DFT results

Measurements on BaSnO3 (Pm-3m) find a volume of 13.87 Å³/atom (diffraction). cubic BaSnO3 was studied in r2SCAN, where its cell volume per atom equals 14 Å³ per atom.
Within PET-OMat-S+D3(BJ) (machine-learned potential), In3GaSe3S (P3m1) (+2.4% biaxial strain in the (0001) plane, other dimensions held) is found to have a lowest q = 0 optical phonon frequency ν_opt (minus sign if imaginary) of 17.35 1/cm.
hexagonal K3Mn2NiF9 (P6_3/mmc) was studied in r2SCAN, where its total magnetic moment per atom equals 0.0 μ_B/atom.
Within PET-MAD-S 1.6 (machine-learned potential), δ-WN (P-6m2) (+3% biaxial strain in the (0001) plane) is found to have a strain energy of 27.34 meV/atom and a mean in-plane stress σ∥ (positive = tensile) of 13.80 GPa.
Within r2SCAN, VAl2 (P6/mmm) (remark: without LO-TO splitting) is found to have a maximum zone-center phonon frequency (no LO-TO splitting) of 414 1/cm.
Within PET-OMat-S (machine-learned potential), cubic AlAg3 (Pm-3m) is found to have a lowest q = 0 optical phonon frequency ν_opt (minus sign if imaginary) of 86.98 1/cm.
Within LAK, trigonal MnPdTe2 (P-3m1) is found to have a total magnetic moment per atom of 0.9 μ_B/atom.
Experiment gives unstrained CuCl (cubic (Td), F-43m) an electron mass of 0.4 m_e (single crystal). Within PBE, wurtzite CuCl ([1-100] axis strained uniaxially by -1.6%) is found to have an electron effective mass of 0.22 mₑ.
rhombohedral AuSbTe2 (R3m) ((0001) biaxial strain, ε = -0.5%) was studied in PBE (remark: doubtful), where its strain energy equals 0.113 meV/atom.
orthorhombic GeSi2O6 (C222) was studied in PET-OMat-S (machine-learned potential), where its cell volume per atom equals 15 Å³ per atom.
tetragonal SrPbTiSnO6 (P4_2/mmc) was studied in PBE, where its ΔEf equals -2.2 eV per atom.
In the lab, unstrained CoN (zinc blende, F-43m) shows a = 4.28 Å. Within PBE, zinc-blende CoN ([111] axis strained uniaxially by -2.4%) is found to have a cell length a of 4.241 angstrom, a density of 6.357 g/cm³, a mean nearest-neighbour distance of 1.819 angstrom, a minimum first-shell coordination distance d_min of Co of 1.819 angstrom, a maximum first-shell Co–neighbour separation r_max of 1.842 angstrom and a mean ε_trans of 0.929 %.
orthorhombic La2NCl3 (Ibam) (+1% (001) biaxial strain, out-of-plane dimension fixed) was studied in PBEsol, where its mean nearest-neighbour distance equals 2.628 angstrom, its minimum first-shell coordination distance d_min of Cl equals 2.877 angstrom and its maximum first-shell Cl–neighbour separation r_max equals 3.799 angstrom.
Within LDA, Ca3PCl3 (Pm-3m) (+3.6% shear strain between [110] and [001]) is found to have a calculated min. direct gap of 1.439 eV.
When ZrTiO4 (Pbcn) is measured, the formation enthalpy is -2024.1 kJ/mol, or -3.4964 eV/atom (298 K). Within PBEsol, ZrTiO4 (P4/mmm) is found to have a ΔEf of -3.2 eV per atom.
Within vdW-DF-cx, 3R-NbS2 is found to have an electronic DOS in a window of about ±0.2 eV centered on the Fermi energy of 0.861 states/eV per atom and a mean carrier speed at the Fermi energy of 2.511 10⁵ m/s.
Within LDA, hexagonal TaSi2 is found to have an electronic DOS in a window of about ±0.2 eV centered on the Fermi energy of 0.358 states/eV per atom.
trigonal ordered In0.75Ga0.25Te0.5Se0.5 (P3m1) was studied in SevenNet-l3i5+D3(BJ) (machine-learned potential), where its ΔEf equals -0.3 eV per atom.
Within PBE, trigonal InGaAlP3 (P3m1) ((0001) biaxial strain, ε = +1%) is found to have an electron effective mass of 0.13 mₑ.
Within SCAN, monoclinic PtNiGeSi (P2_1) (under uniaxial strain of -2.25% in the [100] direction, other dimensions fixed) is found to have an electronic DOS in a window of about ±0.2 eV centered on the Fermi energy of 0.420 states/eV per atom.
Within WC, rhombohedral LuGa2AlO6 (R3) is found to have an electron effective mass of 0.31 mₑ.
Within PBEsol, a nanosheet of WPCl (isotropic in-plane strain of +2%) is found to have a mean nearest-neighbour distance of 2.460 angstrom, a distance between the outermost atomic planes of 3.293 angstrom, a minimum first-shell coordination distance d_min of Cl of 2.476 angstrom and a maximum first-shell Cl–neighbour separation r_max of 2.476 angstrom.
monoclinic Si4C3Ge (Cm) was studied in PBE, where its electronic DOS in a window of about ±0.2 eV centered on the Fermi energy equals 0.140 states/eV per atom.
orthorhombic V2F (Fmmm) was studied in PET-MAD-S 1.6 (machine-learned potential), where its ΔEf equals -1.2 eV per atom.
Within revPBE, tetragonal ordered Mg2Sn0.5Ge0.5 (P4/mmm) is found to have an incompressibility of 43 GPa.
Within PET-MAD-S 1.6 (machine-learned potential), monoclinic TaHfC2 (C2/m) is found to have a lowest q = 0 optical phonon frequency ν_opt (minus sign if imaginary) of 87.14 1/cm.
monoclinic ordered W0.75Mo0.25O3 (Cm) (under uniaxial strain of +2.4% in the [100] direction, other dimensions fixed) was studied in HSE06@PBE, where its calculated min. direct gap equals 3.007 eV.
Within PET-MAD-S 1.6 (machine-learned potential), monoclinic GaAl5N6 (Cm) is found to have a ΔEf of -1.5 eV per atom.
Within PBE, CdMnS2 (P-3m1) (remark: not the ground state) is found to have a ΔEf of -0.5 eV per atom.
β-TeO3 ([0001], [11-20] shear strain component = +3.38%) was studied in r2SCAN, where its lowest q = 0 optical phonon frequency ν_opt (minus sign if imaginary) equals 220.8 1/cm.
Fe3Co2Ni7 (P-4m2) (-2.4% biaxial strain in the (001) plane) was studied in PBEsol, where its cell length a equals 3.417 angstrom, its unit-cell parameter c equals 10.65 angstrom, its density equals 9.300 g/cm³, its mean nearest-neighbour distance equals 2.416 angstrom, its minimum first-shell coordination distance d_min of Co equals 2.416 angstrom and its maximum first-shell Co–neighbour separation r_max equals 2.462 angstrom.
Ta2W3VC6 (Cm) was studied in PET-OMat-S (machine-learned potential) (remark: without LO-TO splitting), where its maximum zone-center phonon frequency (no LO-TO splitting) equals 652 1/cm.